Calculated properties

HfZr3CN3 (Amm2), -3.6% uniaxial strain along [001], other dimensions held by GGA-PBEsol -> D(E) averaged from about 0.2 eV below to about 0.2 eV above E_F 0.254 states/eV per atom, strain energy 32.71 meV per atom, stress along the uniaxial loading direction (positive for tension) -26.06 GPa
Nb1 Te4 W1, free-standing 2D crystal, biaxially strained in plane by +3% by GGA-PBE (remark: doubtful: the average over energy may be far from the value at the Fermi level itself, and can even change the other way) -> D(E) averaged from about 0.2 eV below to about 0.2 eV above E_F 0.672 states/eV per atom
hexagonal dinickel silicide, under an applied pressure of 10 GPa by revPBE (remark: doubtful: the average over energy may be far from the value at the Fermi level itself, and can even change the other way) -> D(E) averaged from about 0.2 eV below to about 0.2 eV above E_F 0.572 states/eV per atom
Lu1 Pt5 (P6/mmm) by GGA-PBEsol -> D(E) averaged from about 0.2 eV below to about 0.2 eV above E_F 0.731 states/eV per atom
Au1 Br1 Cl1 In1 (Amm2) by DFT-LDA (remark: doubtful) -> D(E) averaged from about 0.2 eV below to about 0.2 eV above E_F 0.050 states/eV per atom
Pd8PI (P-4), -2% uniaxial strain along [110] by GGA-PBEsol -> D(E) averaged from about 0.2 eV below to about 0.2 eV above E_F 0.461 states/eV per atom
Ag1 Al4 Ir2 Ni1 (Cmmm) by GGA-PBE -> D(E) averaged from about 0.2 eV below to about 0.2 eV above E_F 0.323 states/eV per atom
TaGeSi (Fdd2), +1% uniaxial strain along [100] by r2SCAN meta-GGA -> D(E) averaged from about 0.2 eV below to about 0.2 eV above E_F 0.260 states/eV per atom, strain energy 1.558 meV per atom, stress along the uniaxial loading direction (positive for tension) 3.306 GPa
Mo1 N2 Nb1 (P-3m1), [0001] axis strained uniaxially by -3% by GGA-PBE -> D(E) averaged from about 0.2 eV below to about 0.2 eV above E_F 0.402 states/eV per atom, stress along the uniaxial loading direction (positive for tension) -21.27 GPa
O4 Ta1 W1 (I-4m2) by DFT-LDA -> D(E) averaged from about 0.2 eV below to about 0.2 eV above E_F 0.229 states/eV per atom
SnZr2Te6 (P-3m1), on the lattice of SnPt2Te6 by GGA-PBE -> D(E) averaged from about 0.2 eV below to about 0.2 eV above E_F 0.386 states/eV per atom
C2 N3 Ti5 (I4/mmm), +0.5% equibiaxial strain in (110) by GGA-PBE -> D(E) averaged from about 0.2 eV below to about 0.2 eV above E_F 0.340 states/eV per atom, strain energy 0.984 meV per atom, average of the two in-plane principal stresses (tension taken as positive) 3.009 GPa
Cd3 O5 Zn2 (R-3m), [0001] axis strained uniaxially by +1% by GGA-PBE (remark: doubtful) -> D(E) averaged from about 0.2 eV below to about 0.2 eV above E_F 0.021 states/eV per atom
Mo1 S2 Te2 Ti1 (P-6m2), +1.5% equibiaxial strain in (0001) by rev-vdW-DF2 -> D(E) averaged from about 0.2 eV below to about 0.2 eV above E_F 0.700 states/eV per atom, strain energy 3.127 meV per atom, average of the two in-plane principal stresses (tension taken as positive) 1.287 GPa
B2 BeNi, +0.8% equibiaxial strain in (001) by GGA-PBEsol -> D(E) averaged from about 0.2 eV below to about 0.2 eV above E_F 0.463 states/eV per atom, average Fermi velocity 4.709 10⁵ m/s, strain energy 0.302 meV per atom, average of the two in-plane principal stresses (tension taken as positive) 1.435 GPa
Sr2RuSnO6 (I4/m) by GGA-PBE -> D(E) averaged from about 0.2 eV below to about 0.2 eV above E_F 0.491 states/eV per atom, spin polarization P close to the Fermi level -99.93 %, largest atomic spin magnetic moment 1.068 Bohr magnetons
C1 Hf1 N1 Nb1 (P3m1) by LAK -> D(E) averaged from about 0.2 eV below to about 0.2 eV above E_F 0.142 states/eV per atom
Fe1 Nb1 O6 Pb2 (P4/mmm) by RPBE -> D(E) averaged from about 0.2 eV below to about 0.2 eV above E_F 0.239 states/eV per atom, spin polarization P close to the Fermi level -48.06 %, largest atomic spin magnetic moment 3.666 Bohr magnetons; vs expt.: PbFe0.5Nb0.5O3 (alloy, rhombohedral perovskite, R3): ordered moment 2.55 μB (polycrystal, for Fe, 4.2 K, neutron diffraction)
C1 N2 Ti2 V1 (Imm2) by GGA-PBEsol -> D(E) averaged from about 0.2 eV below to about 0.2 eV above E_F 0.458 states/eV per atom
Pt7 Sb1 (Fm-3m) by r2SCAN+SOC (remark: doubtful) -> D(E) averaged from about 0.2 eV below to about 0.2 eV above E_F 0.897 states/eV per atom
Pb3 Zn1 (Fm-3m) by GGA-PBE -> D(E) averaged from about 0.2 eV below to about 0.2 eV above E_F 0.488 states/eV per atom, average Fermi velocity 10.06 10⁵ m/s
rocksalt nickel(II) oxide, +1% equibiaxial strain in (001) by GGA-PBEsol (remark: not the ground state) -> D(E) averaged from about 0.2 eV below to about 0.2 eV above E_F 0.878 states/eV per atom, average Fermi velocity 3.586 10⁵ m/s, spin polarization P close to the Fermi level -20.20 %, largest atomic spin magnetic moment 0.961 Bohr magnetons, strain energy 1.202 meV per atom, average of the two in-plane principal stresses (tension taken as positive) 2.430 GPa; vs expt.: unstrained NiO (Fm-3m): ordered moment 1.8 μB (for Ni, antiferromagnetic)
Pd3 Sn1 (P-6m2) by r2SCAN meta-GGA -> D(E) averaged from about 0.2 eV below to about 0.2 eV above E_F 0.648 states/eV per atom, average Fermi velocity 4.290 10⁵ m/s
Hf1 Ni1 Si4 Ti2 (Pm), -0.75% equibiaxial strain in (100) by r2SCAN meta-GGA -> D(E) averaged from about 0.2 eV below to about 0.2 eV above E_F 0.537 states/eV per atom, strain energy 1.318 meV per atom, average of the two in-plane principal stresses (tension taken as positive) -1.698 GPa
Nb2 Pd1 Te6, free-standing 2D crystal, biaxially strained in plane by +0.75% by GGA-PBEsol -> D(E) averaged from about 0.2 eV below to about 0.2 eV above E_F 0.297 states/eV per atom, strain energy 0.736 meV per atom, average in-plane stress (tensile positive) 0.510 N/m
Co (cobalt) (Fm-3m) by RPBE -> D(E) averaged from about 0.2 eV below to about 0.2 eV above E_F 1.092 states/eV per atom, average Fermi velocity 3.970 10⁵ m/s, spin polarization P close to the Fermi level -73.20 %, largest atomic spin magnetic moment 1.684 Bohr magnetons; vs expt.: Co (cubic close-packed (fcc), nanocrystalline, Fm-3m): ordered moment 1.8 μB (film, 21.6 nm, for Co, 300 K, SQUID magnetometry)
CuO (cupric oxide) (P4₂/mmc) by PBE+U -> D(E) averaged from about 0.2 eV below to about 0.2 eV above E_F 0.501 states/eV per atom, average Fermi velocity 3.398 10⁵ m/s
Hf1 O6 V1 Zr1 (P3m1) by BLYP -> D(E) averaged from about 0.2 eV below to about 0.2 eV above E_F 0.304 states/eV per atom, spin polarization P close to the Fermi level 100 %, largest atomic spin magnetic moment 1.069 Bohr magnetons
Ni3Sn2Sb2 (C2/m), -1% biaxial strain in the (001) plane by r2SCAN meta-GGA -> D(E) averaged from about 0.2 eV below to about 0.2 eV above E_F 0.389 states/eV per atom, strain energy 1.961 meV per atom, average of the two in-plane principal stresses (tension taken as positive) -1.766 GPa
As2 I1 S4 Sc1 (P4/mmm) by r2SCAN+rVV10 -> D(E) averaged from about 0.2 eV below to about 0.2 eV above E_F 0.286 states/eV per atom
Hf1 N2 V1 (P-6m2), lattice fixed to that of HfTaN₂ by r2SCAN meta-GGA -> D(E) averaged from about 0.2 eV below to about 0.2 eV above E_F 0.474 states/eV per atom, average Fermi velocity 2.929 10⁵ m/s
Ni2In-type dicobalt germanide by SCAN -> D(E) averaged from about 0.2 eV below to about 0.2 eV above E_F 0.849 states/eV per atom